Q: What does MACE-MPA-0+D3(BJ) (machine-learned potential) give for COS (#160) (remark: without LO-TO splitting)?
A: The maximum zone-center phonon frequency (no LO-TO splitting) is 1983 cm⁻¹.
Experiment gives COS (R3m) a highest zone-centre phonon of 2004 cm⁻¹ (film, 65 K, infrared transmission at normal incidence).

Task: estimate the PBEsol result for RuIn3 (P42/mnm) (+2.4% shear strain between [001] and [110]) (remark: without LO-TO splitting).
Answer: maximum zone-center phonon frequency (no LO-TO splitting) 250 cm⁻¹

Q: What does rVV10 give for MoBr6 (#162) (P = 3 GPa) (remark: without LO-TO splitting)?
A: The maximum zone-center phonon frequency (no LO-TO splitting) is 232 cm⁻¹.

Task: estimate the HSE06 result for TiNbMoAl5 (#123) (remark: without LO-TO splitting).
Answer: maximum zone-center phonon frequency (no LO-TO splitting) 348 cm⁻¹